tetragonal Ga2Fe6N (P4/mmm), (001) biaxial strain, ε_∥ = +2.4%, ε_⊥ = 0; PBEsol+DMFT; theoretical bandgap: 0.0 eV
ε-bismuth oxide; HSE06 hybrid DFT; theoretical bandgap: 3.3 eV [experiment: Bi2O3 (P21/c): optical gap 2.79 eV (at an unstated temperature, by diffuse reflectance, on a powder of microrods)]
Ca2Ga2O5 (Ima2), -1% biaxial strain in the (001) plane; HSEsol; theoretical bandgap: 4.0 eV
orpiment (arsenic trisulfide) (P2_1/c), (010) in-plane biaxial strain of +2%; LMBJ; theoretical bandgap: 2.6 eV [experiment: unstrained As2S3 (monoclinic, P21/c): band gap 2.5 eV]
LaTlSeTe (P-6m2), -1.6% biaxial strain in the (0001) plane; HSE06 hybrid DFT; theoretical bandgap: 1.8 eV
tetragonal Zn2WZr5 (I4/mmm); HSE03+SOC; theoretical bandgap: 0.0 eV
rhombohedral Sn2SiC (R3m); r2SCAN meta-GGA; theoretical bandgap: 0.0 eV
tetragonal BaSr5 (P4/mmm); PBEsol+D3(BJ); theoretical bandgap: 0.0 eV
tetragonal CuSrO2; HISS; theoretical bandgap: 0.0 eV [experiment: CuSrO2 (phase not stated): optical gap 1.8 eV (charge-transfer gap)]
tetragonal Ti4HfN5 (I4/mmm), +2.25% strain along [110], no Poisson relaxation; HSE06 hybrid DFT; theoretical bandgap: 0.0 eV
Ag4Sn3Se8 (R-3m), -2.4% biaxial strain in the (11-20) plane; HSE06 hybrid DFT; theoretical bandgap: 0.0 eV
La2MnZnAs2S2 (P-4m2), +1% biaxial strain in the (100) plane, other dimensions held; HSEsol; theoretical bandgap: 0.8 eV
orthorhombic GaIn5Sb6 (C222); r2SCAN meta-GGA (remark: doubtful: the gap is so narrow that the bands may be crossed or inverted); theoretical bandgap: 0.0 eV
trigonal Ge2Bi2Te5, (0001) biaxial strain, ε_∥ = -2.4%, ε_⊥ = 0; DFT (PBEsol); theoretical bandgap: 0.4 eV
GeSSe (Ima2); DSH+SOC; theoretical bandgap: 3.1 eV
tetragonal europium hydride chloride (P4/nmm), +1% strain along [110], no Poisson relaxation; PBE0; theoretical bandgap: 2.7 eV
tetragonal Al4Co5Ru (P4/mmm), at a pressure of 5 GPa; DFT (PBEsol); theoretical bandgap: 0.0 eV
tetragonal NiCs2Br5 (P4/mmm); r²SCAN+rVV10; theoretical bandgap: 0.5 eV
trigonal SnMgCa2BaSiO8 (P3); HSE06 hybrid DFT; theoretical bandgap: 5.0 eV
tetragonal Ag2Pd5Mg (I4/mmm); HISS; theoretical bandgap: 0.0 eV
tetragonal Mo4Ti3 (I4/mmm), at a pressure of 2.5 GPa; DFT-LDA; theoretical bandgap: 0.0 eV
PdAg2Se (Cmcm), -1.5% biaxial strain in the (001) plane; HSE06 hybrid DFT; theoretical bandgap: 0.0 eV
orthorhombic Ni5PdCo3Fe3 (Pmm2), at a pressure of 16 GPa; SOGGA; theoretical bandgap: 0.0 eV
orthorhombic Nb4Ti2ZrHfGe4 (Amm2), at a pressure of 16 GPa; DFT-LDA; theoretical bandgap: 0.0 eV